FeTaV2O8 (Cmmm), double counting: following, kelvin: 600
functional: PBEsol+DMFT at 600 K, paramagnetic
gap of the paramagnet by DMFT: 0.0 eV
paramagnet's largest lasting local moment along one axis by DMFT: 4.6 μB
largest instantaneous local moment along one axis by DMFT: 4.68 μB

EuAlF5 (C2/c)
functional: DFT-r2SCAN
remark: the magnetic order is undecided
magnetic moment: 1.00 μB per atom

Rb2TlAlF6 (F-43m)
functional: HSE06 with spin-orbit coupling
excess of the least direct gap over the band gap by HSE06 with spin-orbit coupling: 0.00 eV
narrowing of HSE06's band gap by spin-orbit coupling: 0.53 eV

caesium iodate (R3m)
functional: diffusion Monte Carlo on cohesion (with LDA's fixed nodes, against r2SCAN)
correction by diffusion Monte Carlo to the cohesive energy: -0.12 eV per atom

BaScO2F (P4/mmm)
functional: DFT-r2SCAN
bulk modulus: 129 GPa

strontium hydroxide bromide (C2/m)
functional: DFT-r2SCAN
formation energy: -2.20 eV per atom

HfO2 (I41/acd)
functional: r2SCANh
volume: 10.8 Å³ per atom
experiment: HfO2 (P21/c): volume = 11.53 Å³/atom (diffraction)

CeNi2Bi2 (C2/m)
functional: DFT-PBE
magnetic moment: 0.00 μB per atom